Relaxed structures from a DFT study of AlN (P63mc) with Si on 1.39% of the Al sites (6.7×10²⁰ cm⁻³); periodic array of neutral dopants, at the undoped r2SCAN lattice

They can include metastable forms, forms that only their symmetry keeps from distorting, and reference structures, such as a clean host or a free molecule. Many lattices were held, and may come from another functional.

A doped cell (71 Al, 72 N and 1 Si atoms, net moment 1 μB), relaxed in r2SCAN on the undoped crystal's lattice:
144
Lattice="9.3212 -5.3816 0 0 -10.7632 0 0 0 -14.9372" pbc="T T T"
Al 6.193 -14.323 -14.935
Al 7.766 -11.707 -14.921
Al 4.633 -11.648 -14.927
Si 0 -9.169 -14.867
Al 6.237 -8.958 -14.933
Al 3.128 -8.941 -14.935
Al 1.555 -6.326 -14.921
Al 4.688 -6.266 -14.927
Al 7.876 -6.221 -14.893
Al 0 -3.613 -14.934
Al 3.084 -3.576 -14.933
Al 1.445 -0.839 -14.893
N 0 -8.948 -13.069
N 6.22 -14.351 -13.035
N 1.563 -11.665 -12.993
N 4.661 -11.66 -13.026
N 7.766 -11.661 -13.026
N 3.101 -8.969 -13.035
N 6.213 -8.971 -13.031
N 1.555 -6.279 -13.026
N 4.66 -6.278 -13.026
N 7.758 -6.283 -12.993
N 0 -3.587 -13.03
N 3.108 -3.589 -13.031
Al 6.212 -12.555 -12.438
Al 1.559 -9.875 -12.433
Al 4.661 -9.867 -12.442
Al 7.766 -9.863 -12.442
Al 0 -7.153 -12.439
Al 3.109 -7.174 -12.438
Al 6.209 -7.18 -12.436
Al 1.555 -4.482 -12.442
Al 4.661 -4.485 -12.442
Al 7.763 -4.493 -12.433
Al 0 -1.793 -12.428
Al 3.113 -1.798 -12.436
N 7.773 -15.24 -10.541
N 6.214 -12.556 -10.54
N 1.548 -9.859 -10.541
N 4.658 -9.866 -10.541
N 7.767 -9.867 -10.541
N 0 -7.176 -10.543
N 3.107 -7.175 -10.54
N 6.21 -7.178 -10.534
N 1.554 -4.485 -10.541
N 4.663 -4.484 -10.541
N 0 -1.798 -10.53
N 3.112 -1.796 -10.534
Al 7.766 -11.659 -9.951
Al 1.555 -6.277 -9.951
Al 7.766 -6.28 -9.955
Al 1.555 -0.898 -9.955
Al 6.213 -14.348 -9.95
Al 4.661 -11.66 -9.949
Al 0 -8.964 -9.941
Al 3.108 -8.967 -9.95
Al 6.213 -8.97 -9.949
Al 4.66 -6.278 -9.949
Al 0 -3.591 -9.948
Al 3.108 -3.589 -9.949
N 4.662 -11.66 -8.05
N 7.767 -11.661 -8.054
N 3.109 -8.968 -8.051
N 6.216 -8.971 -8.051
N 1.554 -6.279 -8.054
N 4.66 -6.278 -8.05
N 7.767 -6.278 -8.055
N 3.106 -3.59 -8.051
N 6.212 -3.587 -8.051
N 1.554 -0.896 -8.055
N 0 -8.968 -8.048
N 0 -3.592 -8.047
Al 6.215 -12.555 -7.46
Al 1.556 -9.868 -7.465
Al 4.663 -9.867 -7.46
Al 7.767 -9.869 -7.458
Al 0 -7.172 -7.463
Al 3.107 -7.173 -7.46
Al 6.214 -7.177 -7.463
Al 1.555 -4.488 -7.458
Al 4.658 -4.485 -7.46
Al 7.765 -4.486 -7.465
Al 0 -1.795 -7.466
Al 3.108 -1.795 -7.463
N 6.215 -12.554 -5.559
N 1.558 -9.867 -5.568
N 4.665 -9.867 -5.561
N 7.766 -9.873 -5.557
N 0 -7.174 -5.566
N 3.107 -7.172 -5.559
N 6.214 -7.177 -5.563
N 1.555 -4.491 -5.557
N 4.656 -4.486 -5.561
N 7.763 -4.485 -5.568
N 0 -1.797 -5.565
N 3.107 -1.796 -5.563
Al 4.658 -11.661 -4.967
Al 7.771 -11.666 -4.961
Al 0 -8.97 -4.993
Al 3.113 -8.967 -4.98
Al 6.217 -8.969 -4.965
Al 1.55 -6.284 -4.961
Al 4.664 -6.279 -4.967
Al 7.767 -6.279 -4.975
Al 0 -3.594 -4.976
Al 3.104 -3.587 -4.965
Al 6.208 -3.586 -4.98
Al 1.554 -0.898 -4.975
N 1.549 -11.652 -3.077
N 4.653 -11.659 -3.066
N 7.777 -11.679 -3.052
N 0 -8.979 -3.104
N 3.119 -8.964 -3.086
N 6.224 -8.967 -3.061
N 1.544 -6.297 -3.052
N 4.668 -6.277 -3.066
N 7.772 -6.27 -3.077
N 0 -3.602 -3.084
N 3.097 -3.585 -3.061
N 6.202 -3.582 -3.086
Al 7.763 -15.233 -2.522
Al 6.205 -12.557 -2.48
Al 1.559 -9.851 -2.522
Al 4.665 -9.862 -2.482
Al 7.774 -9.878 -2.477
Al 0 -7.22 -2.458
Al 3.117 -7.176 -2.48
Al 6.231 -7.166 -2.462
Al 1.547 -4.497 -2.477
Al 4.656 -4.481 -2.482
Al 0 -1.808 -2.496
Al 3.091 -1.785 -2.462
N 7.773 -15.161 -0.62
N 3.057 -12.525 -0.563
N 6.189 -12.544 -0.581
N 4.665 -9.851 -0.582
N 7.778 -9.91 -0.578
N 1.548 -9.78 -0.62
N 3.132 -7.162 -0.581
N 6.264 -7.143 -0.563
N 1.544 -4.528 -0.578
N 4.656 -4.47 -0.582
N 0 -1.854 -0.622
N 0 -7.351 -0.521

A doped cell (71 Al, 72 N and 1 Si atoms), relaxed in r2SCAN on the undoped crystal's lattice:
144
Lattice="9.3212 -5.3816 0 0 -10.7632 0 0 0 -14.9372" pbc="T T T"
Al 6.213 -14.335 -14.921
Al 4.653 -11.656 -14.926
Al 7.753 -11.667 -14.921
Si 0 -8.969 -14.921
Al 3.108 -8.953 -14.921
Al 6.214 -8.969 -14.933
Al 1.568 -6.286 -14.921
Al 4.668 -6.274 -14.926
Al 7.781 -6.287 -14.921
Al 0 -3.596 -14.926
Al 3.107 -3.588 -14.933
Al 1.54 -0.906 -14.921
N 0 -8.969 -13.138
N 6.218 -14.35 -13.032
N 1.551 -11.658 -13.032
N 4.661 -11.66 -13.03
N 7.769 -11.664 -13.032
N 3.103 -8.968 -13.032
N 6.214 -8.969 -13.035
N 1.553 -6.282 -13.032
N 4.661 -6.279 -13.03
N 7.77 -6.276 -13.032
N 0 -3.588 -13.03
N 3.107 -3.588 -13.035
Al 6.211 -12.555 -12.431
Al 1.566 -9.873 -12.443
Al 4.663 -9.867 -12.436
Al 7.767 -9.864 -12.436
Al 0 -7.161 -12.443
Al 3.11 -7.174 -12.431
Al 6.212 -7.178 -12.436
Al 1.555 -4.482 -12.436
Al 4.658 -4.485 -12.436
Al 7.755 -4.492 -12.443
Al 0 -1.798 -12.431
Al 3.109 -1.796 -12.436
N 7.777 -15.243 -10.554
N 1.544 -9.861 -10.554
N 0 -7.186 -10.554
N 6.213 -12.557 -10.538
N 4.659 -9.865 -10.541
N 7.768 -9.868 -10.541
N 3.108 -7.175 -10.538
N 6.216 -7.174 -10.541
N 1.554 -4.487 -10.541
N 4.663 -4.484 -10.541
N 0 -1.795 -10.538
N 3.105 -1.793 -10.541
Al 6.215 -14.35 -9.949
Al 4.659 -11.659 -9.946
Al 7.767 -11.661 -9.949
Al 0 -8.969 -9.938
Al 3.106 -8.969 -9.949
Al 6.214 -8.969 -9.948
Al 1.554 -6.28 -9.949
Al 4.663 -6.277 -9.946
Al 7.769 -6.278 -9.949
Al 0 -3.59 -9.946
Al 3.107 -3.588 -9.948
Al 1.552 -0.897 -9.949
N 1.554 -11.658 -8.051
N 7.769 -11.661 -8.051
N 3.106 -8.97 -8.051
N 1.552 -6.279 -8.051
N 7.768 -6.277 -8.051
N 6.216 -3.589 -8.051
N 4.661 -11.66 -8.047
N 0 -8.969 -8.046
N 6.214 -8.969 -8.049
N 4.661 -6.279 -8.047
N 0 -3.588 -8.047
N 3.107 -3.588 -8.049
Al 6.215 -12.557 -7.46
Al 1.556 -9.868 -7.458
Al 4.66 -9.866 -7.458
Al 7.767 -9.867 -7.458
Al 0 -7.173 -7.458
Al 3.107 -7.176 -7.46
Al 6.215 -7.175 -7.458
Al 1.554 -4.485 -7.458
Al 4.661 -4.484 -7.458
Al 7.765 -4.486 -7.458
Al 0 -1.793 -7.46
Al 3.107 -1.794 -7.458
N 6.215 -12.558 -5.557
N 1.555 -9.867 -5.558
N 4.66 -9.865 -5.556
N 7.767 -9.868 -5.556
N 0 -7.174 -5.558
N 3.106 -7.176 -5.557
N 6.216 -7.175 -5.556
N 1.554 -4.486 -5.556
N 4.662 -4.484 -5.556
N 7.766 -4.486 -5.558
N 0 -1.793 -5.557
N 3.106 -1.794 -5.556
Al 4.661 -11.66 -4.972
Al 7.767 -11.66 -4.97
Al 0 -8.969 -4.987
Al 3.107 -8.969 -4.97
Al 6.214 -8.969 -4.969
Al 1.554 -6.279 -4.97
Al 4.66 -6.279 -4.972
Al 7.768 -6.279 -4.97
Al 0 -3.587 -4.972
Al 3.107 -3.588 -4.969
Al 6.214 -3.587 -4.97
Al 1.553 -0.897 -4.97
N 6.221 -14.353 -3.061
N 1.551 -11.653 -3.061
N 4.661 -11.66 -3.07
N 7.773 -11.665 -3.061
N 0 -8.969 -3.087
N 3.1 -8.971 -3.061
N 6.214 -8.969 -3.065
N 1.548 -6.284 -3.061
N 4.66 -6.279 -3.07
N 7.77 -6.271 -3.061
N 0 -3.587 -3.07
N 3.107 -3.588 -3.065
Al 7.779 -15.241 -2.503
Al 3.107 -12.555 -2.484
Al 6.211 -12.556 -2.485
Al 1.542 -9.86 -2.503
Al 4.658 -9.867 -2.484
Al 7.77 -9.868 -2.484
Al 0 -7.189 -2.503
Al 3.11 -7.174 -2.485
Al 6.214 -7.173 -2.484
Al 1.551 -4.486 -2.484
Al 4.663 -4.486 -2.484
Al 0 -1.797 -2.485
N 7.862 -15.193 -0.553
N 6.211 -12.555 -0.583
N 3.095 -12.544 -0.582
N 4.644 -9.862 -0.582
N 7.773 -9.883 -0.582
N 1.459 -9.812 -0.553
N 0 -7.284 -0.553
N 3.11 -7.174 -0.583
N 6.226 -7.163 -0.582
N 1.549 -4.501 -0.582
N 4.677 -4.481 -0.582
N 0 -1.798 -0.583
